Within r2SCAN, Sr2PbO4-type Mn2GeO4 (remark: not the ground state) is found to have a volume of 10.3 Å³ per atom. WV2O6 in P42/mnm was studied in HSE12s, where its largest spin moment on one atom equals 1.656 μB. As measured, WV2O6 (P42/mnm) has an ordered moment of 0.9 μB (for V, neutron powder diffraction). Ti4Ni4Ge3Si5 in Pm was studied in r2SCAN, where its lattice constant a equals 5.803 Å, its lattice constant b equals 2.997 Å and its lattice constant c equals 13.18 Å. The (11-20) facet of HgSnSe in P3m1 (film 4.1 angstroms in thickness) was studied in TASK, where its ionization potential equals 5.01 eV. An ultrathin sheet of MoSn4S10 in C2/m (1-layer-thick film) was studied in HISS, where its net moment equals 0.13 μB per atom. Nb2CuSi2 in Immm was studied in r2SCAN, where its density of states within about 0.2 eV of the Fermi level equals 0.426 states/eV per atom. Within rMS-RPBEl, the (100) facet of YbFe4Ge2 in P42/mnm (film 3.5 angstroms in thickness) (remark: 4f moments left out) is found to have a density of states within about 0.2 eV of the Fermi level of 0.601 states/eV per atom, a spin polarisation near the Fermi level of -9.46 % and a largest spin moment on one atom of 2.688 μB. Within PBEsol, Zn incorporated on the Al sublattice in Hf2PtAl2 in P4/mbm (1 in every 16 substituted) is found to have a substitution energy of 0.64 eV. Sn substituting for Sb in FrPbSb in C2/m (1 in 12) was studied in r2SCAN+rVV10, where its density of states within about 0.4 eV of the Fermi level equals 0.214 states/eV per atom. Within PBEsol+DMFT, W incorporated on the Mo sublattice (site 2 of 2) in VMo2TaS8 in Pmm2 (1 in every 4 substituted) is found to have a largest lasting moment of a d shell in the paramagnet of 0.300 μB and a largest instantaneous moment of a d shell of 1.799 μB. Within PBEsol, the (110) facet of CoPt2Ni4 in C2/m (film 10.0 angstroms in thickness) is found to have a work function of 4.77 eV. Within optB88-vdW, As incorporated on the O sublattice in KZn2BO3Br2 in R32 (1 in every 12 substituted) (remark: doubtful: it includes the strain energy of another functional's geometry) is found to have a substitution energy of 5.92 eV. The (010) facet of Y6PtZn5 in Cmmm (film 22.3 angstroms in thickness) was studied in HSE12s, where its theoretical band gap equals 0.00 eV. A neutral Mo vacancy (site 3 of 4) in Mo4S2SeTe5 in P3m1 (36-atom supercell, referenced to the pure elements) was studied in r2SCAN+rVV10, where its defect formation energy equals 4.05 eV. Within rev-vdW-DF2, TiMoS4 in Cm is found to have a volume of 18.1 Å³ per atom. Within LDA, a neutral Ar interstitial defect in CsAlC2O6 in R-3 (40-atom supercell, referenced to the pure elements) (remark: doubtful: it includes the strain energy of another functional's geometry) is found to have a defect formation energy of 0.94 eV. Vanadium incorporated on the In sublattice (site 2 of 2) in super-Cmcm InSb (1 in every 12 substituted) was studied in r2SCAN (remark: doubtful: it includes the strain energy of another functional's geometry), where its substitution energy equals 0.59 eV. AlCu in P21/m was studied in r2SCAN, where its volume equals 13.3 Å³ per atom. As measured, AlCu (C2/m) has a volume of 14.03 Å³/atom (diffraction). The (10-11) facet of V2Mo3 in R-3m (film 10.8 angstroms in thickness) was studied in r2SCAN, where its surface energy equals 3.34 J/m². Ba4In2O in I41/amd was studied in SevenNet-0 (machine-learned potential) (remark: doubtful: it relaxed to a cell whose proportions differ from the given one's by over 8%), where its elastic constant C44 equals 10.60 GPa, its Poisson's ratio (Hill average) equals 0.340, its longitudinal speed of sound in a polycrystal equals 3.023 km/s, its transverse speed of sound in a polycrystal equals 1.488 km/s and its elastic Debye temperature equals 151.7 K. Within r2SCAN+SOC, Pd incorporated on the Pt sublattice in Ru4Pt in P63/mmc (with 25% palladium) is found to have a density of states within about 0.4 eV of the Fermi level of 0.921 states/eV per atom. Within r2SCAN, a neutral Zn-on-Cd antisite in MgCd2ZnSe4 in P-42m (32-atom supercell, referenced to the pure elements) is found to have a defect formation energy of -0.10 eV. C substituting for As (site 2 of 2) in In7P2As2Sb3 in Cm (1 in 6) was studied in r2SCAN, where its theoretical gap between filled and empty levels equals 0.000 eV. A neutral Hf-on-Ti antisite in Cr2TiHf2N5 in R-3m (cell size N_atoms = 40) was studied in PBEsol+DMFT, where its largest lasting moment of a d shell in the paramagnet equals 2.606 μB and its largest instantaneous moment of a d shell equals 2.900 μB.